{"formula": "triclinic C₇H₁₇Cl₃NOTa", "sg": "#2", "xc": "r²SCAN+rVV10", "density-of-states mass of conduction electrons [m_0]": 8.8, "CB effective density of states at 300 K [cm^-3]": 6.6e+20, "energy of the next conduction band above the lowest one [eV]": 0.03, "hole effective mass m_h* [m_0]": 7.3, "hole density-of-states effective mass [m_0]": 8.4, "effective density of states at the valence band edge at 300 K [cm^-3]": 6.1e+20}
{"formula": "tetragonal Zr-Mn-Pd compound Zr₃Mn₂Pd", "sg": "#123", "xc": "r2SCAN meta-GGA", "logarithmic volume derivative of the magnetic moment": 0.97, "modulus of hydrostatic compression [GPa]": 94.8}
{"formula": "Sc5Ni2Ru", "sg": "I4/mcm", "xc": "r2SCAN meta-GGA", "N(E_F) [per eV per atom]": 0.80}
{"formula": "Ba2AuAs", "sg": "R3m", "xc": "r²SCAN+rVV10 shifted to the HSE06 gap", "refractive index perpendicular to the c axis at 589 nm": 3.18, "refractive index for 589 nm light polarised parallel to the c-axis": 4.80}
{"formula": "cubic thulium nitride (TmN)", "sg": "#225", "lab value": "volume = 13.90 Å³/atom (diffraction)", "xc": "r2SCAN meta-GGA", "volume per atom [Å³/atom]": 13.7}
{"formula": "cubic Cu₃SbS₄", "sg": "#215", "xc": "r2SCAN meta-GGA", "Cu 3d PDOS per atom integrated over occupied states": 9.7, "centre of gravity of the occupied Cu 3d states with respect to the Fermi energy [eV]": -2.26, "Sb 5s PDOS per atom integrated over occupied states": 1.6, "centre of gravity of the occupied Sb 5s states with respect to the Fermi energy [eV]": -10.69, "Sb 5p PDOS per atom integrated over occupied states": 2.4, "S 3p PDOS per atom integrated over occupied states": 4.8}
{"formula": "cubic Ca-Au compound CaAu₅", "sg": "#216", "xc": "r2SCAN meta-GGA", "main component V_zz of the EFG tensor at Ca [×10²¹ V/m²]": 0.00}
{"formula": "monoclinic sodium lithium thallium iodide (Na₂Li₃TlI₆)", "sg": "#12", "xc": "r²SCAN+rVV10", "volume per atom [Å³/atom]": 31.3}
{"formula": "K2U2SnTe6", "sg": "C2/m", "xc": "r²SCAN+rVV10", "density-of-states mass of conduction electrons [m_0]": 8.6, "CB effective density of states at 300 K [cm^-3]": 6.4e+20, "gap to the next-higher conduction band in the same spin channel [eV]": 0.00, "hole effective mass m_h* [m_0]": 11, "hole density-of-states effective mass [m_0]": 14, "effective density of states at the valence band edge at 300 K [cm^-3]": 1.3e+21}
{"formula": "tetragonal Al₂IrRhNi₂Ti₂", "sg": "#115", "xc": "r2SCAN meta-GGA", "main component V_zz of the EFG tensor at Al [×10²¹ V/m²]": 0.133, "asymmetry parameter η of the Al EFG tensor": 0.52, "magnitude of the Al quadrupole coupling constant [MHz]": 0.471, "highest zero-field quadrupole resonance frequency of the Al nuclei [MHz]": 0.135}
{"formula": "rhombohedral barium uranium vanadium oxide (Ba₂UVO₆)", "sg": "#166", "xc": "r²SCAN+U", "V 3d PDOS per atom integrated over occupied states": 3.1, "normalized first moment of the occupied V 3d projected density of states about the VBM [eV]": -2.44, "O 2p PDOS per atom integrated over occupied states": 4.9, "normalized first moment of the occupied O 2p projected density of states about the VBM [eV]": -3.77}
{"formula": "Cs2Bi2PuS6", "sg": "C2/m", "xc": "r²SCAN+rVV10 shifted to the HSE06 gap", "refractive index at 589 nm normal to the ab plane": 2.47, "index of refraction along b at a wavelength of 589 nm": 2.86, "RI at 589 nm (along a)": 2.86}
{"formula": "rhombohedral As₂Te₃", "lab value": "As2Te3 (monoclinic, P21/c): hole mass = 0.5 m_e (density-of-states)", "xc": "r²SCAN+rVV10", "basal-plane hole effective mass [m_0]": 0.27, "m*_h,∥c [m_0]": 0.21}
{"formula": "monoclinic calcium plutonium iodide (Ca₂PuI₆)", "sg": "#12", "xc": "r²SCAN+rVV10", "volume per atom [Å³/atom]": 41.0}
{"formula": "C13H10F3NO2", "sg": "P-1", "xc": "r²SCAN+rVV10", "density-of-states mass of conduction electrons [m_0]": 9.1, "CB effective density of states at 300 K [cm^-3]": 6.9e+20, "energy of the next conduction band above the lowest one [eV]": 0.24, "hole effective mass m_h* [m_0]": 4.6, "hole density-of-states effective mass [m_0]": 6.1, "effective density of states at the valence band edge at 300 K [cm^-3]": 3.8e+20}
{"formula": "tetragonal Ca-Sc-Pt-Al compound CaScPt₂Al", "sg": "#119", "xc": "r2SCAN meta-GGA", "Sc 3d PDOS per atom integrated over occupied states": 1.9, "centre of gravity of the occupied Sc 3d states with respect to the Fermi energy [eV]": -2.81, "Pt 5d PDOS per atom integrated over occupied states": 9.1, "centre of gravity of the occupied Pt 5d states with respect to the Fermi energy [eV]": -3.78, "Al 3p PDOS per atom integrated over occupied states": 2.4, "centre of gravity of the occupied Al 3p states with respect to the Fermi energy [eV]": -3.25}
{"formula": "monoclinic sodium silver fluoride (Na₂AgF₄)", "sg": "#14", "xc": "r2SCAN meta-GGA", "electron effective mass at 28° from [101] [m_0]": 9.6}
{"formula": "monoclinic mercury nickel fluoride (Hg₄NiF₁₀)", "sg": "#12", "xc": "r²SCAN+U", "largest magnetic moment from the spin density integrated over an atomic sphere [μB]": 1.75}
{"formula": "hexagonal Ca-Pt-Ga-Sn compound Ca₃PtGa₃Sn₂", "sg": "#189", "xc": "r2SCAN meta-GGA", "Drude plasma energy ħΩ_p [eV]": 3.43, "square root of the mean-square Fermi velocity [×10⁵ m/s]": 6.45, "bulk resistivity × electron mean free path [×10⁻¹⁶ Ω m²]": 28.2, "minimum plasma energy ħω_p [eV]": 3.06, "largest principal plasma frequency [eV]": 3.60, "resistivity scaling figure of merit ρλ for the best axis [×10⁻¹⁶ Ω m²]": 26.5}
{"formula": "tetragonal iridium copper indium boride (Ir₂CuInB)", "sg": "#123", "xc": "r2SCAN meta-GGA", "magnitude of the In quadrupole coupling constant [MHz]": 145, "highest zero-field quadrupole resonance frequency of the In nuclei [MHz]": 24.2, "main component V_zz of the EFG tensor at B [×10²¹ V/m²]": 1.29, "asymmetry parameter η of the B EFG tensor": 0.00, "magnitude of the B quadrupole coupling constant [MHz]": 1.27, "highest zero-field quadrupole resonance frequency of the B nuclei [MHz]": 0.634}
{"formula": "Zr3Co2AuAl3", "sg": "P-62m", "xc": "r2SCAN meta-GGA", "C_abs/V of a small sphere in water (400–700 nm) [μm²/μm³]": 12, "C_abs/V of a small sphere in water (700–1350 nm) [μm²/μm³]": 2.9}
{"formula": "tetragonal chromium zirconium niobium oxide (CrZrNbO₆)", "sg": "#102", "xc": "HSE06 hybrid DFT", "calculated min. direct gap [eV]": 3.81}
{"formula": "trigonal Ba₃Po₂Se", "sg": "#164", "xc": "r²SCAN+rVV10", "nearest-neighbour bond length d(Ba–Se) [Å]": 3.36, "nearest-neighbour bond length d(Ba–Po) [Å]": 3.54}
{"formula": "trigonal barium strontium silver antimonide (BaSrAg₂Sb₂)", "sg": "#164", "xc": "r²SCAN+rVV10", "calculated min. direct gap [eV]": 0.77, "bandgap calculated with spin–orbit coupling (SOC) [eV]": 0.06}